crystal  symmetry  case  experiment  theory  remark  result
La3Rh4Ge4  Immm  -3% biaxial strain in the (001) plane  -  PET-OMAD-S (machine-learned potential)  -  volume per atom 19.3 Å³/atom
LiCd$_{3}$Ta$_{2}$Pd$_{18}$  I4mm, no. 107  -  -  SOGGA11  -  DOS within ~0.4 eV of E$_{F}$ 0.740 states/eV per atom
NiGe  P6$_{3}$/mmc, no. 194  -  -  HSE06  -  calculated band-gap energy 0.00 eV
SrBi$_{2}$TiO$_{6}$  R3, no. 146  -  -  r²SCAN  doubtful  m$_{e}$* 1.82 m0
ZrNi$_{2}$Hg$_{3}$  P6/mmm, no. 191  -  -  PET-OMat-S (machine-learned potential)  -  formation enthalpy 0.26 eV/atom
Cd$_{4}$HgS$_{2}$Te$_{3}$  Cm, no. 8  -  -  HSE06  -  formation enthalpy -0.54 eV/atom
M-type LuTaO$_{4}$  C2/c, no. 15  +1% (001) biaxial strain  unstrained LuTaO4 (P2/c): volume 11.92 Å³/atom (diffraction)  r²SCAN  -  volume per atom 12.1 Å³/atom
AlAgF6  R-3  -1% uniaxial strain along [0001]  -  PBEsol  -  volume per atom 11.9 Å³/atom